DFT results

We ran r2SCAN on strontium metaniobate (C2/m) and found that its computed band gap is 4.12 eV. In the lab, SrNb2O6 (P21/c) shows a band gap of 4.18 eV (powder, UV-vis diffuse reflectance absorption edge).
We ran r2SCAN on Cd2Os(CN)6 (P-31m) and found that its u_rms,∥c(N, 298 K) is 0.128 Å and its root mean square atomic displacement (N, ⊥ c, 298 K) is 0.131 Å.
We ran r2SCAN on YWN3 (Cmcm) (absolute temperature 300 K) and found that its cubic anharmonic force as a percentage of the harmonic force at classical thermal displacements is 12, its percent of heat-carrying phonon scattering due to four-phonon processes is 3 and its percent of lattice heat conduction due to interband phonon tunneling is 1.
We ran r2SCAN + SOC on SrYCuTe2S (Cmcm) (remark: The undoped crystal's own electrons and holes change the coefficient by 10 μV/K or more up to 10¹⁸ per cm³ at 900 K, and the second set's often at heavier doping and lower temperature too. Those values hang on the gap, and on giving electrons and holes the same relaxation time. r2SCAN usually makes a gap too narrow. HSE06 gives these bands a gap of 1.04 eV) and found that its intrinsic electrical conductivity in the a direction divided by the relaxation time at 600 K is 0.0064 ×10¹⁸ per Ω m s, its intrinsic electrical conductivity in the a direction divided by the relaxation time at 900 K is 0.12 ×10¹⁸ per Ω m s, its ratio of b-axis electrical conductivity to relaxation time at 600 K without doping is 0.0035 ×10¹⁸ per Ω m s, its ratio of b-axis electrical conductivity to relaxation time at 900 K without doping is 0.064 ×10¹⁸ per Ω m s, its intrinsic electrical conductivity in the c direction divided by the relaxation time at 600 K is 0.0017 ×10¹⁸ per Ω m s and its intrinsic electrical conductivity in the c direction divided by the relaxation time at 900 K is 0.029 ×10¹⁸ per Ω m s.
We ran r2SCAN+rVV10 and r2SCAN on NaYSe2 (R-3m) and found that its mean energy of the longitudinal polar phonons is 30 meV.
When Fr3Rb2IO6 (C2/m) is calculated with r2SCAN (remark: has imaginary modes), the largest imaginary phonon frequency is -12 cm⁻¹ and the upper limit of the phonon spectrum is 631 cm⁻¹.
We ran r2SCAN on LaMg2VN4 (Pmn21) and found that its V rms displacement from equilibrium along a, ⟨u_a²⟩^(1/2), at 298 K is 0.062 Å, its r.m.s. amplitude of vibration of vanadium parallel to the b axis at 298 K is 0.068 Å, its u_rms,∥c(V, 298 K) is 0.068 Å, its N rms displacement from equilibrium along a, ⟨u_a²⟩^(1/2), at 298 K is 0.085 Å, its r.m.s. amplitude of vibration of nitrogen parallel to the b axis at 298 K is 0.088 Å and its u_rms,∥c(N, 298 K) is 0.090 Å.
When holes in silver orthophosphate (C2/c) is calculated with r2SCAN + SOC (remark: The undoped crystal's own electrons and holes change the coefficient by 10 μV/K or more up to 10¹⁸ per cm³ at 600 K and up to 10¹⁹ at 900 K, and the second set's often at heavier doping and lower temperature too. Those values, of which some even have their sign reversed, hang on the gap, and on giving electrons and holes the same relaxation time. r2SCAN usually makes a gap too narrow. HSE06 gives these bands a gap of 1.76 eV), the max. power factor/τ (T = 300 K) is 11 ×10¹⁰ W/(m K² s), the max. power factor/τ (T = 600 K) is 20 ×10¹⁰ W/(m K² s) and the max. power factor/τ (T = 900 K) is 23 ×10¹⁰ W/(m K² s).
We ran r2SCAN on GaAlN2 (P3m1) and found that its upper limit of the phonon spectrum is 836 cm⁻¹, its highest longitudinal-optic mode frequency at the Brillouin zone centre is 836 cm⁻¹, its average phonon frequency ⟨ω⟩ is 475 cm⁻¹, its equivalent Debye temperature for the first phonon frequency moment is 911 K, its width of the widest forbidden frequency range between phonon bands is 41 cm⁻¹ and its energy of zero-point lattice vibrations is 88.3 meV/atom.
When Na3VOS3 (Cmc21) is calculated with r2SCAN, the maximum TSM electromechanical coupling k² is 2.1 %, the thin-film piezo coefficient e31f (max.) is 0.21 C/m² and the maximum piezoelectric energy-harvesting figure of merit (FOM) is 0.65 GPa.
When ordered Mg0.5Zn0.5O (I-42d) is calculated with r2SCAN, the average self-force constant of Mg is 220 N/m, the average self-force constant of Zn is 176 N/m and the average self-force constant of O is 210 N/m.
We ran r2SCAN + SOC on holes in rubidium hexafluoroplatinate(IV) (P-3m1) (remark: The holes are so heavy that they may hop rather than move in bands, which the calculation assumes) and found that its absolute Seebeck coefficient S(T = 300 K) at doping level N = 1e+18 cm⁻³ is 842 μV K⁻¹, its absolute Seebeck coefficient S(T = 300 K) at doping level N = 1e+19 cm⁻³ is 643 μV K⁻¹, its absolute Seebeck coefficient S(T = 300 K) at doping level N = 1e+20 cm⁻³ is 444 μV K⁻¹ and its absolute Seebeck coefficient S(T = 300 K) at doping level N = 1e+21 cm⁻³ is 241 μV K⁻¹.